| formula | symmetry | case | experiment | theory | remark | volume [Å³ per atom] |
|---|---|---|---|---|---|---|
| Rb₂SiGeH₆ | Pm, monoclinic | - | - | MACE-MPA-0+D3(BJ) (machine-learned potential) | - | 17.7 |
| SrIn₂O₄ | Cmcm, orthorhombic | - | SrIn2O4 (Pnma): volume = 13.10 Å³/atom (diffraction) | SevenNet-l3i5 (machine-learned potential) | - | 14.0 |
| Ni₃Ga₂Al | P3̄m1, trigonal | - | - | SCAN | - | 11.7 |
| Na2AuBr | Fm-3m | - | - | HSEsol | - | 24.0 |
| Zr₆Ti₄AgAu | I4/mmm, tetragonal | - | - | SCAN+rVV10 | - | 19.9 |
| Al₄PAsSb₂ | P4̄m2, tetragonal | - | - | rSCAN | - | 25.3 |
| Ba₂ZrGeO₆ | Fm3̄m, cubic | - | - | DFT (LDA) | - | 12.8 |
| La₂SeF₂Cl₂ | R3̄m, rhombohedral | uniaxial strain ε = +1.2% along [11̄00] | - | DFT (LDA) | - | 21.4 |
| InNbO₃ | P4mm, tetragonal | - | - | DFT-PBEsol | doubtful: it relaxed to a cell whose proportions differ from the given one's by over 8% | 15.0 |
| LiLuS2 | P-3m1 | - | - | DFT-PBEsol | - | 19.0 |
| Ba₃SrGa₄Si₄ | P6̄m2, hexagonal | - | - | DFT (LDA) | - | 24.5 |
| Mg4BrClI6 | Cm | - | - | rVV10 | - | 32.5 |
| TiMo₄AlC₂ | P6̄m2, hexagonal | - | - | MACE-MPA-0 (machine-learned potential) | - | 13.4 |
| Sc₂O₃ | R3̄, rhombohedral | - | Sc2O3 (Ia-3): volume = 11.80 Å³/atom (diffraction) | PET-OMat-S (machine-learned potential) | - | 12.6 |
| HfZr₂Cu | P4/mmm, tetragonal | - | - | DFT (LDA) | - | 18.7 |
| SnHg₄Se₂Te₃ | R3m, rhombohedral | - | - | HISS | - | 26.5 |
| BaCO₃ | R3m, rhombohedral | - | BaCO3 (Pnma): volume = 15.23 Å³/atom (diffraction) | DFT-HSE06 | - | 15.3 |
| CdZnTe2 | Pmn21 | - | - | PET-MAD-S 1.6 (machine-learned potential) | - | 31.7 |
| Cu2ZnPbS2Se2 | Fmm2 | - | - | DFT-HSE06 | - | 22.4 |
| Pd₃InCu₂ | P3̄m1, trigonal | - | - | optB88-vdW | - | 15.8 |
| In3GaP4 | Pmm2 | - | - | rev-vdW-DF2 | - | 24.9 |
| EuMn₂Sb₂ | P3m1, trigonal | - | EuMn2Sb2 (P-3m1): volume = 27.71 Å³/atom (diffraction) | AM05+U | - | 25.4 |
| V2Pt3Pd | Pmm2 | - | - | DFT-r2SCAN | - | 14.3 |
| SrMoO₄ | I4₁/amd, tetragonal | - | SrMoO4 (I41/a): volume = 14.71 Å³/atom (diffraction) | DFT-PBEsol | - | 16.5 |